Simulation summary

Crystal; Symmetry; Case; Theory; Average volume per atom [Å³ per atom]; measured
rocksalt CdS; -; P = 7.5 GPa; r2SCAN; 18.9; CdS (F-43m) at ambient pressure: volume = 24.81 Å³/atom (diffraction)
MgSc4InC2; #187; -; PET-OMat-S (machine-learned potential); 19.2; -